Calculated properties

- ordered Hf0.5Zr0.5O2 (P-4m2, tetragonal): PET-OMAD-S (machine-learned potential) mean atomic volume 11.0 Å³/atom
- ordered ZnS0.5Se0.5 (P3m1, trigonal), +0.75% [0001] uniaxial strain: AM05 mean atomic volume 21.5 Å³/atom
- SrTiO3 (P21/m): r²SCAN+D3(BJ)-ATM mean atomic volume 16.2 Å³/atom; vs lab value: SrTiO3 (Pm-3m): volume = 11.91 Å³/atom (diffraction)
- AuCu2Sn (P3m1): DFT-PBEsol mean atomic volume 16.4 Å³/atom
- Al3Si (Pm-3m): vdW-DF2 mean atomic volume 16.9 Å³/atom
- B2CaS4 (Cccm, orthorhombic): r²SCAN+rVV10 mean atomic volume 17.7 Å³/atom
- Ni2AuSn2 (P3m1), at 3 GPa: DFT-PBEsol mean atomic volume 16.3 Å³/atom
- CsO2Cl (Cmcm): DFT-r2SCAN mean atomic volume 23.1 Å³/atom
- Rb2AuCuSe2 (C2/m), -2% uniaxial strain along [001]: DFT (LDA) mean atomic volume 30.9 Å³/atom
- Zn7Se3Te4 (R3m): PET-MAD-S 1.6 (machine-learned potential) mean atomic volume 26.0 Å³/atom
- ordered Zr0.5Ti0.5Al3 (P4/mmm, tetragonal): DFT-r2SCAN mean atomic volume 16.3 Å³/atom
- AgF8Sr2Y (I4/mmm, tetragonal): DFT-HSE06 mean atomic volume 15.5 Å³/atom
- BKLi2N2 (I4/mmm, tetragonal): optB88-vdW mean atomic volume 11.9 Å³/atom
- GaIrMgTi (F-43m, cubic): DFT-r2SCAN mean atomic volume 14.9 Å³/atom
- GePb3 (I-42d, tetragonal): DFT (LDA) mean atomic volume 33.0 Å³/atom
- TaHfMoRh (P4mm): DFT-HSE06 mean atomic volume 16.9 Å³/atom
- Cu2VTe4 (P-42m): HSE06+D3(BJ) mean atomic volume 25.3 Å³/atom
- antimony selenobromide (SbSeBr) (Cmc2_1, orthorhombic): r²SCAN+D3(BJ)-ATM mean atomic volume 30.2 Å³/atom
- chalcopyrite silver aluminium telluride: DFT-r2SCAN mean atomic volume 30.7 Å³/atom; vs lab value: volume = 29.31 Å³/atom (diffraction)
- Ni4N (Pm-3m), -0.8% biaxial strain in the (001) plane: OFR2 mean atomic volume 9.9 Å³/atom
- BiSbSeTe2 (P2/m): PBEsol+D3(BJ) mean atomic volume 29.1 Å³/atom
- AuTi3 (P4/mmm, tetragonal): DFT-PBEsol mean atomic volume 16.4 Å³/atom; vs lab value: AuTi3 (Pm-3m): volume = 17.83 Å³/atom (diffraction)
- L21 AlCu2Sc: r²SCAN+SOC mean atomic volume 14.6 Å³/atom
- Hf2O8SiTi (I-4m2, tetragonal), pressure: 3 GPa: PET-OMat-S+D3(BJ) (machine-learned potential) mean atomic volume 11.3 Å³/atom